DFT results

Task: estimate the hybrid DFT (HSE06) result for Ag2Br6NaSc (R3, no. 146).
Answer: calculated min. direct gap 3.61 eV and calculated E_g (with SOC) 3.55 eV

Experiment gives Ba2BiO6Ta (R-3) a band gap of 3.2 eV (film, 40 nm, optical absorption).
Q: What does hybrid DFT (HSE06) give for cubic double perovskite Ba2BiO6Ta?
A: The calculated min. direct gap is 3.72 eV, the calculated E_g (with SOC) is 2.98 eV and the calculated min. direct gap (incl. SOC) is 2.98 eV.

As measured, Cd0.8Zn0.2O (alloy, Fm-3m) has an optical gap of 2.52 eV (film, Optical gap).
Task: estimate the hybrid DFT (HSE06) result for Cd4ZnO5 (I4).
Answer: calculated min. direct gap 2.24 eV and calculated E_g (with SOC) 1.04 eV

When SiC (F-43m) is measured, the smallest direct gap is 6.0 eV (cubic, 300 K).
Q: What does GW (G0W0 from r²SCAN) give for zinc-blende carborundum?
A: The calculated min. direct gap is 6.01 eV, the quasiparticle weight at the valence band maximum is 0.80 and the renormalisation factor Z at the conduction-band minimum is 0.83.

Task: estimate the hybrid DFT (HSE06) result for Cu8O7 (Cm, no. 8).
Answer: calculated min. direct gap 0.48 eV

Q: What does hybrid DFT (HSE06) give for Ag2Gd2Se3Te (Cm, no. 8)?
A: The calculated min. direct gap is 1.52 eV and the calculated E_g (with SOC) is 1.49 eV.

Task: estimate the r²SCAN+rVV10 result for Br6DyKPb (P-31c, no. 163) (remark: 4f levels left out).
Answer: calculated min. direct gap 4.59 eV

Task: estimate the hybrid DFT (HSE06) result for O6RhSr2Ta (Fm-3m, no. 225).
Answer: calculated min. direct gap 3.31 eV, calculated E_g (with SOC) 3.26 eV and calculated min. direct gap (incl. SOC) 3.26 eV